DFT results

| Crystal | Space group | Method | Computed VBM–CBM gap [eV] | experimental value |
|---|---|---|---|---|
| copper niobium sulfide (CuNb₂S₄) | P3m1 | HSE06 | 0.00 | - |
| CaPt₄Ga₂Al intermetallic | R3̄m | r2SCAN | 0.00 | - |
| FrFeC₂O₆ | R3̄ | HSE06 | 3.51 | - |
| vanadium iridium silicide (V₂IrSi₂) | P4/mbm | r2SCAN | 0.00 | - |
| GeIrO₄ | Cmmm | HSE06 | 0.66 | - |
| sodium thallium rhenium chloride (NaTlReCl₆) | P3̄1c | HSE06 | 2.81 | - |
| lithium copper chromium fluoride (LiCuCrF₆) | C2/c | HSE06 | 3.80 | - |
| sodium thallium antimonide (Na₆TlSb₄) | C2/c | r2SCAN+rVV10 | 0.00 | - |
| rubidium actinium mercury oxide (RbAcHgO₃) | P2₁/m | HSE06 | 3.78 | - |
| rock-salt cesium chloride | - | HSE06 | 6.25 | CsCl (Pm-3m): band gap = 8.3 eV |
| C₈H₉BF₅NS | P1̄ | HSE06 | 4.76 | - |
| potassium gallium selenide (KGaSe₂) | C2/c | r2SCAN+rVV10 | 2.42 | - |
| Ge₂TeS₂ | Cc | HSE06 | 1.90 | - |
| silver tantalum niobium telluride (Ag₆TaNbTe₈) | P4̄m2 | HSE06 | 1.69 | - |
| sodium scandium uranium telluride (Na₃Sc₂UTe₆) | C2/m | HSE06 | 1.19 | - |
| CeUCu2As2O2 | P4mm | HSE06 | 0.00 | - |